Formula  Space group  System  Functional  Remark  Result  lab value
Nb2VPd12  I4/m  -  SevenNet-0 (machine-learned potential)  -  bulk modulus 178 GPa  -
orthorhombic ZrAg3KSe2S2  Cmm2  -  HSE06  -  lattice constant a 8.691 Å; lattice constant b 9.396 Å; lattice constant c 6.373 Å; density 4.314 g/cm³; mean distance to the nearest neighbour 2.577 Å; shortest distance from Se to its first shell of neighbours 2.538 Å  -
hexagonal ordered W0.5Mo0.5S2  P-6m2  -  GFN1-xTB (tight binding)  doubtful: it relaxed to a cell whose proportions differ from the given one's by over 8%  bulk modulus 59 GPa  -
orthorhombic CuCoFe2B4  Imm2  -  PBEsol  -  volume 7.9 Å³/atom  -
Lu2CN2O2  P-3m1  -  SevenNet-l3i5 (machine-learned potential)  -  bulk modulus 136 GPa  -
rhombohedral VSiO2  R-3m  -  PBEsol  -  formation energy -1.84 eV/atom  -
tetragonal CdFe2Mn  P4/mmm  -  r²SCAN  -  net magnetic moment 2.33 μB/atom  -
tetragonal SnNiPd2  P4/mmm  -  PBEsol  -  density of states within about 0.2 eV of the Fermi level 0.467 states/eV per atom; mean Fermi velocity 1.756 10⁵ m/s  -
monoclinic Li6H2ClF3  Cm  -  r²SCAN  -  volume 9.8 Å³/atom  -
orthorhombic hafnium diarsenide  Pnma  -  OFR2  -  computed band gap 0.00 eV  -
orthorhombic ordered Sn0.5Ge0.5  Pmma  -  r²SCAN  -  density of states within about 0.4 eV of the Fermi level 0.089 states/eV per atom; shear modulus (Hill average) 33.27 GPa; Young's modulus (Hill average) 82.71 GPa; Poisson's ratio (Hill average) 0.243; Vickers hardness (empirical estimate) 5.024 GPa; longitudinal speed of sound in a polycrystal 4.218 km/s  -
orthorhombic Au2La  Cmmm  -  rev-vdW-DF2  -  density of states within about 0.4 eV of the Fermi level 0.723 states/eV per atom  -
triclinic C12H36Cl12O6S6Tc3  P-1  at p = 3 GPa  rVV10  -  largest spin moment on one atom 2.109 μB  -
monoclinic Co3RbO6  C2/m  -  PBEsol  -  shortest distance from O to its first shell of neighbours 1.865 Å; longest distance from O to its first shell of neighbours 1.870 Å  -
rhombohedral AuRuF6  R-3  -  r²SCAN  -  largest spin moment on one atom 1.994 μB  -
3R-molybdenum diselenide  -  -  vdW-DF-cx  -  hole mass (harmonic mean over directions) 0.995 m_e  MoSe2 (P63/mmc): hole mass 0.6 m_e (monolayer, 80 K, micro-ARPES)
rhombohedral Cd6MgS7  R3m  (0001) in-plane biaxial strain of -0.75%  PBEsol  -  mean electron effective mass 0.14 m_e  -
orthorhombic CrZr2Hf2N5  Immm  FM spin arrangement  r²SCAN  -  formation energy -1.66 eV/atom  -
tetragonal AlPt4CoRu2  P4/mmm  -  HISS  not the ground state  net magnetic moment 0.73 μB/atom  -
Cu2HgSiSSe3  Cm  -  GW (G₀W₀@PBEsol)  -  computed smallest direct gap 0.407 eV  -
monoclinic Cu4Ag3Rh  P2/m  -  r²SCAN  -  density of states within about 0.2 eV of the Fermi level 0.447 states/eV per atom  -
rhombohedral Sc2SiO  R-3m  -  r²SCAN  -  volume 14.8 Å³/atom  -
tetragonal Ga2PdCo2IrMn2  P-4m2  at p = 8 GPa  PBEsol  -  reflectance at 589 nm 52.09 %; refractive index at 193 nm 1.538; extinction coefficient at 193 nm 1.771  -
monoclinic C3H5AuClN  P21/m  -  HSE06+D3(BJ)  -  computed smallest direct gap 4.903 eV; hole mass (harmonic mean over directions) 3.769 m_e; shear modulus (Hill average) 3.82 GPa; Young's modulus (Hill average) 10.07 GPa; Poisson's ratio (Hill average) 0.318  -
C16H12N8Se2  P-1  -  r2SCAN+D3(BJ)  -  lowest optical phonon at the zone centre (negative if imaginary) 48.11 cm⁻¹  -
monoclinic Zn4TeSSe2  Cm  ε_[010] = +1.2%, uniaxial  Stillinger-Weber (force field)  -  volume 23.7 Å³/atom  -
tetrataenite (FeNi)  -  +1.12% shear, axes [001] and [100]  r²SCAN  -  density of states within about 0.2 eV of the Fermi level 0.551 states/eV per atom; mean Fermi velocity 5.722 10⁵ m/s; spin polarisation near the Fermi level -55.71 %; largest spin moment on one atom 3.033 μB  unstrained Fe0.5Ni0.5 (alloy, Fm-3m): ordered moment 2.54 μB (single crystal, for Fe, 300 K, disordered, neutron scattering)
cubic In5CaO8  F-43m  at p = 5 GPa  r²SCAN  -  density of states within about 0.4 eV of the Fermi level 0.084 states/eV per atom  -
trigonal TiP2O6F2  P-3  -  r2SCAN+D3(BJ)  doubtful  mean electron effective mass 2.44 m_e  -
monoclinic Mn4NbTi3  C2/m  -  PET-OMat-S (machine-learned potential)  -  volume 13.6 Å³/atom  -
Cl  Cmce  +2.25% uniaxial strain along [100], other dimensions held  r2SCAN+D3(BJ)  -  computed band gap 2.72 eV  -
Zr3PtNiCuAl3  P-6  -  HSE06  -  elastic constant C33 177.1 GPa; elastic constant C44 101.9 GPa; Poisson's ratio (Hill average) 0.300; longitudinal speed of sound in a polycrystal 5.634 km/s; transverse speed of sound in a polycrystal 3.012 km/s; elastic Debye temperature 392.1 K  -